With HSE06 hybrid DFT, we obtain for tetragonal In2BaSe4 (P4/nbm) a calculated minimum direct band gap of 2.77 eV. As measured, In2BaSe4 (Fddd) has a band gap of 2.62 eV (single crystal, 11 K, optical energy gap).
Calculations on tetragonal Li4ICl3 (I-42m) with r2SCANh yield a volume of 23.2 Å³ per atom.